Cd2Zn2SeTe3 in Fmm2 (Fmm2 order) was studied in Stillinger-Weber (force field), where its mean atomic volume equals 29.5 Å³/atom. Within r2SCAN meta-GGA, PtPd2Cu9 in #123 is found to have a mean atomic volume of 12.5 Å³/atom. Mg7S2Se2Te3 in #160 (under biaxial strain of -0.75% in the (11-20) plane) was studied in PET-OMAD-S (machine-learned potential), where its mean atomic volume equals 27.7 Å³/atom. Within DFT (PBEsol), Au6CuAl2 in #12 (under biaxial strain of +2.4% in the (001) plane) is found to have a mean atomic volume of 16.2 Å³/atom. Within DFT (PBEsol), MoNi3 in P63/mmc is found to have a mean atomic volume of 11.5 Å³/atom. When MoNi3 (Pmmn) is measured, the volume is 11.90 Å³/atom (diffraction). Within HSE06 hybrid DFT, Ba2TlNbO6 in #12 is found to have a mean atomic volume of 14.8 Å³/atom. LiAlSe2 (lithium aluminum selenide) in #122 (under uniaxial strain of -2.4% in the [100] direction) was studied in r2SCAN meta-GGA, where its mean atomic volume equals 23.0 Å³/atom. LiScNiSi in #216 was studied in DFT-LDA, where its mean atomic volume equals 12.5 Å³/atom. Within DFT (PBEsol), Hf3CN2 in #12 is found to have a mean atomic volume of 11.6 Å³/atom. Mn2Cl2BrI in #160 (under uniaxial strain of +1% in the [0001] direction) was studied in rev-vdW-DF2, where its mean atomic volume equals 26.2 Å³/atom. Ag2Fe3Ge in R-3m was studied in PET-OMat-S (machine-learned potential) (remark: not the ground state), where its mean atomic volume equals 14.5 Å³/atom. CuTlS2 in #115 was studied in MACE-MPA-0 (machine-learned potential), where its mean atomic volume equals 22.9 Å³/atom. As measured, CuTlS2 (I-42d) has a volume of 21.87 Å³/atom (diffraction). Within EAM (force field), Fe2Co3Pt2Ni in #25 is found to have a mean atomic volume of 11.6 Å³/atom. Within DFT (PBEsol), AuCu5Sn6 in #12 is found to have a mean atomic volume of 19.0 Å³/atom. W2TiSiC4 in #156 was studied in HSE06 hybrid DFT, where its mean atomic volume equals 12.1 Å³/atom. CrW3C2N2 in #156 was studied in MACE-MPA-0 (machine-learned potential), where its mean atomic volume equals 9.8 Å³/atom. Within r2SCAN+D3(BJ), N (nitrogen) in #167 (remark: doubtful: two programs disagree under rev-vdW-DF2) is found to have a mean atomic volume of 19.2 Å³/atom. TaNi3Si5 in #44 was studied in GFN1-xTB (tight binding) (remark: doubtful: it relaxed to a cell whose proportions differ from the given one's by over 8%), where its mean atomic volume equals 15.3 Å³/atom. Within HSE06 hybrid DFT, Pt2In in #194 (under biaxial strain of -2% in the (0001) plane) is found to have a mean atomic volume of 16.4 Å³/atom. lonsdaleite silicon (under biaxial strain of -2.4% in the (11-20) plane) was studied in DFT-LDA, where its mean atomic volume equals 18.9 Å³/atom. Experimentally, unstrained Si (Fd-3m) has a volume of 20.02 Å³/atom (diffraction). La2CoPtC in #123 was studied in DFT (PBEsol), where its mean atomic volume equals 19.6 Å³/atom. Hf2CoN2 in #139 was studied in MACE-MPA-0 (machine-learned potential), where its mean atomic volume equals 11.7 Å³/atom. CrIr7 in Fm-3m was studied in DFT-LDA, where its mean atomic volume equals 13.5 Å³/atom. Within Stillinger-Weber (force field), Cd2Hg2SeTe3 in #8 is found to have a mean atomic volume of 32.3 Å³/atom. Al5P2AsSb2 in #44 (pressurized to 3 GPa) was studied in MACE-MPA-0+D3(BJ) (machine-learned potential), where its mean atomic volume equals 22.9 Å³/atom. Cd4OS3 in Pmn21 was studied in r2SCAN meta-GGA, where its mean atomic volume equals 22.9 Å³/atom. PbZn4Te5 in #166 (pressurized to 2 GPa) was studied in r2SCAN meta-GGA, where its mean atomic volume equals 24.6 Å³/atom. Within HSE06+D3, C6H4Br2O2Se in #7 is found to have a mean atomic volume of 14.6 Å³/atom. In experiments on C6H4Br2O2Se (Pc), the volume is 13.96 Å³/atom (120 K, diffraction). ZrSn2S2Se4 in #8 (pressurized to 2 GPa) was studied in optPBE-vdW, where its mean atomic volume equals 24.8 Å³/atom. Ni2Cu2InBi in #187 was studied in PET-OMat-S (machine-learned potential), where its mean atomic volume equals 15.7 Å³/atom. C11H15CuCl2N2O2 in #1 (pressurized to 1 GPa) was studied in r2SCAN+D3(BJ), where its mean atomic volume equals 9.1 Å³/atom. V2TiSi2C5 in P3m1 (+0.5% biaxial strain in the (0001) plane) was studied in DFT (PBEsol), where its mean atomic volume equals 11.3 Å³/atom.